CeAu4Zn2 (I4/mmm): theory against experiment

Lattice constant a: calculated: DFT (PBEsol) 6.905 Å | lab: 6.996 Å (single crystal, single-crystal X-ray diffraction)
Lattice constant c: calculated: DFT (PBEsol) 5.277 Å | lab: 5.312 Å (single crystal, single-crystal X-ray diffraction)